DFT results

Compound	Symmetry	System	Functional	Remark	Result	measured
NbHfO4	#109	-	DFT (LDA)	doubtful: it includes the strain energy of another functional's geometry	formation energy per atom -3.33 eV per atom	-
In<sub>2</sub>PAs	No. 160	+1% (0001) biaxial strain	MS1	-	strain energy 1.976 meV atom⁻¹; mean biaxial stress (tension positive) 1.201 GPa	-
Hf5Pt3	P-4m2	-	PET-MAD-S 1.6 (machine-learned potential)	-	min. optical phonon freq. at Γ (imag. as negative) 49.35 cm⁻¹	-
TaV5Se4	Cmmm	-	PBEsol+DMFT	-	largest local d moment surviving at long times in the paramagnet 0.281 μ_B; largest unscreened (instantaneous) d-shell local moment 1.889 μ_B; m*/m<sub>band</sub> 1.298	-
Ti<sub>2</sub>W<sub>3</sub>C<sub>2</sub>N<sub>3</sub>	No. 156	-	DFT-PBEsol	-	min. optical phonon freq. at Γ (imag. as negative) 77.91 cm⁻¹	-
Co<sub>3</sub>Si	No. 221	+1.5% (111) biaxial strain	TPSS	-	density of electronic states g(E) within roughly 0.2 eV on either side of the Fermi level 1.394 states/eV per atom; mean carrier speed at the Fermi energy 1.652 10⁵ m/s; spin polarization ratio near the Fermi energy -69.86 %; largest on-site spin moment 1.061 μ_B	-
Zn<sub>2</sub>As<sub>2</sub>O<sub>7</sub>	No. 12	at 15 GPa	DFT-HSE06	-	average volume per atom 10.8 Å³ per atom	Zn2As2O7 (C2/c) at ambient pressure: volume = 12.13 Å³/atom (240 K, diffraction)
Y<sub>2</sub>In<sub>2</sub>GaN<sub>5</sub>	No. 166	-2.25% (10-10) biaxial strain	DFT-PBEsol	-	min. optical phonon freq. at Γ (imag. as negative) 47.78 cm⁻¹	-